We ran HSE06 hybrid DFT on full-Heusler LiRhGa2 (remark: not checked against measurements) and found that its ρλ at constant λ is 8.21 ×10⁻¹⁶ Ω m².
When the gas-phase dissociative ionization e⁻ + FeH2(CO)2 → FeH(CO)2⁺ + H + 2 e⁻ is calculated with PBE0-D3(BJ)//ωB97X-D3(BJ) (remark: not checked against measurements; a ground state's spin is unsure; a structure keeps a stray imaginary mode), the thermochemical reaction threshold ΔE(0 K) is 9.91 eV.
When a pair of neutral N and Cd atoms in vacuum (state: lowest found, energy reference: free atoms) is calculated with scalar-relativistic LDA (remark: not checked against measurements), the interaction energy at a separation of 0.15 Å is 10988.7 eV, the interaction energy at a separation of 0.2 Å is 6418.3 eV, the interaction energy at a separation of 0.25 Å is 3997.4 eV, the interaction energy at a separation of 0.3 Å is 2610.5 eV, the interaction energy at a separation of 0.35 Å is 1787.3 eV and the interaction energy at a separation of 0.4 Å is 1276.7 eV.
When the etch step *Ga + *NH2 + HF(g) → *Ga-F + NH3(g) (HF turning NH2 into NH3; once the site has reacted with 2 HF) on bare GaN(10-10) (0.99 nm² cell) is calculated with HSE06-D3(BJ)//r2SCAN+rVV10, the calculated E_gap (thin slab, incl. surface states, before reaction) is 2.94 eV, the highest occupied level of the slab relative to the vacuum level before reaction is -7.22 eV, the pre-reaction lowest unoccupied energy level of the slab with respect to vacuum is -4.27 eV, the calculated thin-slab bandgap (transition state, surface states included) is 2.81 eV, the calculated band gap E_g of the thin slab after reaction (surface states included, any gas-phase product removed) is 2.66 eV and the E_HOMO − E_vac of the slab (after the step, any gaseous product desorbed) is -8.19 eV.
When the gas-phase ion-pair formation e⁻ + 4-MeC6H4NH2 → C6H6N⁺ (SMILES Nc1cc[c]cc1) + CH3⁻ + e⁻ (parent molecule: 4-methylaniline) is calculated with PBE0-D3(BJ)//ωB97X-D3(BJ) (remark: not checked against measurements), the thermochemical reaction threshold ΔE(0 K) is 11.93 eV.
When rock salt GaN with Be on 8.33% of the cation sites and O on 8.33% of the anion sites (stress-free, one quasi-random Ga44Be4N44O4 cell) is calculated with r2SCAN+rVV10 (remark: not checked against measurements), the cell parameter a is 4.201 Å.
We ran LAK on r2SCAN geometries on an H atom (neighbours Zn at 1.71 Å (which has 3 O), In at 1.82 Å (4 O); nearest O at 2.59 and 2.68 Å) at an O vacancy holding two H (charge 0; as two H on metals; the missing O was bonded to 2 In, 1 Ga and 1 Zn; nearest metals In at 2.1 Å, Zn at 2.2 Å, Ga at 2.3 Å, In at 2.6 Å and Zn at 3.0 Å) in non-crystalline InGaZnO4 (remark: such values missed their lab check, which had only other elements; a learned potential made the glass) and found that its ²H quadrupolar coupling constant (C_Q) is 0.073 MHz and its EFG tensor asymmetry is 0.26.
When Ru on Hf's site in a stack of amorphous HfO2 between Ru(0001) electrodes (2.1 Å from the electrode's outer plane at interface 1, at a site bonded to 5 O + 3 Ru, 10.5×10¹³ per cm²) is calculated with GGA-PBEsol (remark: one site in one model; includes another atom's leaving its site; another form of the defect shifts it differently; includes a wider rearrangement of the stack; only its sign was checked against measurements), the shift in electron barrier height (positive if the EWF increases) is 0.23 eV.
We ran r2SCAN ΔSCF on r2SCAN+rVV10 geometries on an F atom (bonded to Si of the surface) of reacted BF3 (split into BF2 (on Si) and F (on Si)) on bare Pnma-NiSi(010) (shortest cell edge along b) (coverage 0.89 × 10¹⁴ cm⁻²) (remark: not checked against measurements; the thin slab distorts; the surface is metastable, as it has a lower form; other products may be lower) and found that its F 1s XPS chemical shift referenced to F bonded to B in the free BF3 molecule after addition of the adsorbate-free surface's work function is -5.06 eV, its initial-state contribution to the F 1s core-level shift relative to F bonded to B in gas-phase BF3, with the work function of the adsorbate-free surface added is -1.22 eV and its electronic relaxation part of the work-function-corrected fluorine 1s XPS shift vs. F attached to B in BF3 vapour (Φ of the adsorbate-free surface added) is -3.84 eV.
When the gas-phase ion-pair formation e⁻ + AuCl(NH3) → Au(NH3)⁺ + Cl⁻ + e⁻ is calculated with B2GP-PLYP-D3(BJ)//ωB97X-D3(BJ) (remark: not checked against measurements), the thermochemical reaction threshold ΔE(0 K) is 7.63 eV.
When cyclo[CH2CH2CH2CH2CHCH]_ads → cyclo[CH2CH2CH2CHCHCH]_ads + H_ads at the molybdenum (111) surface is calculated with rev-vdW-DF2, the d(C–H) at the transition state for the bond being cleaved is 1.49 Å, the magnitude of the imaginary vibrational wavenumber at the saddle point, slab kept rigid is 838 cm^-1, the Q_ads^TS (Bader, net) is -0.87 e and the ZPE(TS) − ZPE(reactant state) is -0.12 eV.
We ran PBEsol on HSE06 geometries on interstitial W in alpha-Al2O3 (R-3c) (charge +1, spin 1/2, about Ci symmetry, nucleus: Al with 6 O at 1.79 to 2.22 Å and 1 W at 2.28 Å, 2.28 Å from the atom with the most spin, mean of 2 alike) (remark: the isotropic part lacks core polarization) and found that its a_iso(²⁷Al) is -22.6 MHz and its ²⁷Al dipolar hyperfine coupling b (A_∥ = a_iso + 2b) is 0.72 MHz.
We ran ωB97M-V//ωB97X-D3(BJ) on gaseous HCN (name: hydrogen cyanide) and found that its vertical ionization energy is 13.62 eV and its adiabatic ionization energy is 13.37 eV.
We ran rev-vdW-DF2 on CH3C(CH)C(CH2)CH3* dissociation to CH3C(C)C(CH2)CH3* + H* over the Ru/Si-terminated CsCl-type RuSi(110) slab (remark: this method missed its lab check) and found that its barrier height from the adsorbed reactant to the transition state is 0.61 eV.
When the etch step (*Si)3SiH + F(g) → (*Si)3Si• + HF(g) (F• taking H) on (111) surface of silicon with every outermost atom terminated by a single hydrogen atom (1.15 nm² slab model) is calculated with r2SCAN+rVV10 (remark: its k-points omit Γ, so the gap may be too wide), the highest occupied level of the slab relative to the vacuum level before reaction is -5.05 eV, the pre-reaction lowest unoccupied energy level of the slab with respect to vacuum is -3.62 eV, the E_HOMO − E_vac of the slab (after the step, any gaseous product desorbed) is -5.06 eV and the lowest unoccupied energy level of the slab relative to vacuum after the reaction step and removal of any gaseous product is -3.95 eV.
When the reaction [C8H11O2Si]* + Ru(tmm)(CO)3 → [C8H11O2Si]Ru(tmm)(CO)2* + CO (Ru(tmm)(CO)3 = tricarbonyl(trimethylenemethane)ruthenium) at a full inhibitor layer of trimethoxy(phenyl)silane (bound by SiPh(OMe)3 + H* → SiC8H11O2* + CH4O; 2.1 per nm²), less one molecule per cell, on a-SiO2 (4.1 OH/nm²) (slab cell with a surface area of 1.45 nm²) is calculated with rev-vdW-DF2//r2SCAN+rVV10 (remark: not checked against measurements; one patch of a glass that a learned potential made; the reference layer relaxed to a lower form; the separated products may be too high; the slab has a lower form), the reaction energy including product desorption, relative to the separated reactants is 1.38 eV.
When S adsorbed on clean Cu(111), coverage 13.7 nm⁻² (A = 0.66 nm² per surface cell) is calculated with RPBE//r2SCAN+rVV10 (remark: a rebuilt layer, which a real surface needn't reach; r2SCAN+rVV10 missed its lab check on level shifts), the work function is 4.88 eV and the work-function difference, modified minus unmodified surface is 0.22 eV.
We ran r2SCAN meta-GGA on Nb3B4 (Immm, no. 71) (c > b > a) and found that its unit-cell edge length a is 3.144 Å, its unit-cell edge length b is 3.304 Å and its lattice constant c is 14.093 Å. In the lab, it shows a = 3.137, b = 3.305, c = 14.82 Å (diffraction, on the paper's own axes).
We ran r2SCAN meta-GGA on O_i point defect near the interface of a-HfO2 on a-SiO2 (0.7 Å into the amorphous SiO2 from interface 2, bonded to 1 Hf + 1 Si at charge 0, bonded to 2 Hf + 1 Si at charge -2, Fermi level at the VBM of amorphous HfO2, against O2 molecules) (remark: one site in one model; the defect moves or rebonds away from this site; not checked against measurements) and found that its defect formation energy in charge state 0 is 0.39 eV.
When one Ag atom on free-standing pristine monolayer InSe (where it lands) is calculated with r2SCAN+rVV10 (remark: the spin state depends on the k-mesh), the site-projected moment of Ag (Hirshfeld scheme) is 0.25 μB and the total spin magnetic moment is 1 μB.
When CHC overlayer on Al3Sc(111) with both Al and Sc exposed (lateral cell area: 1.16 nm²) is calculated with optB88-vdW//rev-vdW-DF2 (remark: not checked against measurements; the surface itself rearranges; at best metastable in rev-vdW-DF2; lies above a mixture of thinner and denser layers in rev-vdW-DF2; may be far too high, as forms that rebuild the surface were set aside), the average formation energy per adsorbed species at 7.7 per square nanometre, relative to CH4 and H2 in the gas phase is 3.24 eV.
When the gas-phase dissociative ionization e⁻ + CoH(CO)4 → CoH(CO)3⁺ + CO + 2 e⁻ is calculated with B2GP-PLYP-D3(BJ)//ωB97X-D3(BJ) (remark: not checked against measurements; the double hybrid and the other functionals disagree), the thermochemical reaction threshold ΔE(0 K) is 10.84 eV.
When a surface Hf atom (bonded to 7 O, and to O of the adsorbate; 1.5 Å below the adsorbate-free surface's top heavy atom) beside reacted H2O2 (split into HO2 (on Hf) and H (on O)) on bare monoclinic HfO2(-111) (coverage 0.76 per nm²) is calculated with HSE06 ΔSCF on r2SCAN+rVV10 geometries (remark: its lab check passed, but had no case like this; other products may be lower; less sure for a transition metal in a compound), the E_B(Hf 4f7/2) − E_B(substrate Hf 4f7/2) is 0.18 eV.
When a C atom (in CO; bonded to O, and to Ir of the surface; one of 2 alike) of reacted W(CO)6 (split into C4O4W (on Ir) and 2 × CO (on Ir)) on clean (111) surface of iridium (coverage 0.98 × 10¹⁴ cm⁻²) is calculated with r2SCAN+rVV10 (remark: other products may be lower), the r(C-O) is 1.15 Å, the C(adsorbate)-Ir(surface) bond distance is 1.84 Å and the perpendicular height above the outermost heavy atom of the adsorbate-free substrate is 2.0 Å.
We ran DLPNO-CCSD(T)/CBS//B3LYP-D4 plus ωB97M-V/SMD solvation on Si–O bond cleavage in Si(OH)2F-OH by F⁻ in aqueous solution (3 extra explicit H2O, [etchant] = 1 M, associative alternative to the lowest pathway found) (remark: this method missed its lab check) and found that its ΔG‡ at 25 °C (maximum rise in G from the reactants or any prior minimum) is 84.0 kJ mol⁻¹.
When a Te substitutional on C in β-SiC (q = +2) is calculated with GGA-PBEsol, the diagonal element of the isotropic on-site force-constant matrix of Te is 24.0 eV/Å².
We ran r2SCAN molecular dynamics on the recoil ejection of NH from the surface of β-Si3N4(0001) with 6.0 F and 6.0 NH per nm² (kick along the outward normal to the group NH as a whole, which has 2 N-Si bonds to the surface and whose N lies 1.32 Å below the highest atom, 1.50 nm² cell at 0 K, one trajectory after a recoil of 12.06 eV) and found that its normal translational energy of NH at t = 65.06 fs is 0.53 eV, its normal translational energy of NH at t = 84.9 fs is 0.47 eV and its normal translational energy of NH at t = 105.01 fs is 0.47 eV.
When a (110)-oriented surface of CoSi2 (unreconstructed fluorite lattice, miscut from (111), terraces capped by a whole Si-Co-Si triple layer, third most favourable edge in PBEsol with chemical potentials halfway between their limits, 4-coordinate Co as the most undercoordinated atom, 1 Si atom missing per repeat compared with the bulk and terraces) is calculated with r2SCAN+rVV10 on rescaled PBEsol geometries (remark: not checked against measurements), the vacuum work function is 4.51 eV.
We ran r2SCAN+rVV10//rev-vdW-DF2 on H2(ads) on Ni(111) (remark: the same calculation in rev-vdW-DF2 missed its lab check on binding energies) and found that its harmonic-oscillator adsorption free energy at 10 Pa, 200 °C is 0.57 eV, its harmonic-oscillator adsorption free energy at 10 Pa, 300 °C is 0.76 eV and its harmonic-oscillator adsorption free energy at 10 Pa, 400 °C is 0.94 eV.
We ran RPBE on r2SCAN geometries on Ag on Al's site in Ti2AlC (P63/mmc) (remark: not checked against measurements) and found that its solution energy of Ag relative to bulk Ag and bulk Al is 1.27 eV.
When B replacing Si at the coincidence-lattice interface between Si-terminated CoSi2(111) and Ta-terminated TaN(0001) in the WC structure (one solute atom per 0.86 nm², with TaN strained -2.2% and -2.2% to fit a 7:12 surface-cell match at 10.9° rotation) is calculated with RPBE (remark: not checked against measurements; an idealized interface, with no sites tried inside the TaN), the solute segregation energy to the energetically preferred site from a substitutional site in bulk CoSi2 (negative if bound) is -1.49 eV.
We ran ωB97M-V//r2SCAN+rVV10 on the etch step CH3F(g) → CH3 (on 1 O) + F (on 1 Ti) (CH3F breaking its C-F bond) on adsorbate-free anatase TiO2(001) (A = 1.28 nm² per surface cell) (remark: not checked against measurements; a higher saddle may lie on the way; the saddle covers only a later part of the step; the saddle covers only part of the step) and found that its reverse activation energy is 3.17 eV.